DFT results

LiZnN in F-43m, (110) surface, 5.2 Å film by HSE06@PBE → computed band gap 1.64 eV [experimental value: bulk LiZnN (F-43m): band gap 1.98 eV (photoacoustic spectroscopy)]
monoclinic mercurous sulfate (Hg2SO4) in P2/c, neutral V_O center (site 1 of 2), 28 atoms per supercell, pure elements as reference by r2SCAN+D3(BJ) → ΔEf 2.58 eV
monoclinic Au1 Pt4 in C2/m by DFT (PBEsol) → computed band gap 0.00 eV
Mg5Au in R32, (10-10) surface, 4.6 Å film by DFT (PBE) → computed band gap 0.00 eV
wurtzite indium antimonide, (10-10) slab, d_slab = 16.1 Å by DFT (PBE) → surface formation energy 0.30 J/m2
tetragonal C1 Ge1 Si14 in P-42m, P_Si center (site 4 of 5), 1 out of 28 by DFT (r2SCAN) → computed E_LUMO − E_HOMO 0.000 eV
rutile SnO2 in P42/mnm, (001) surface, 8.0 Å film by DFT-LDA (remark: doubtful: it includes the strain energy of another functional's geometry) → surface formation energy 2.31 J/m2
rhombohedral Al1 N4 Sc1 Y2 in R3m by DFT-LDA (remark: doubtful: it includes the strain energy of another functional's geometry) → formation energy per atom -2.11 eV/atom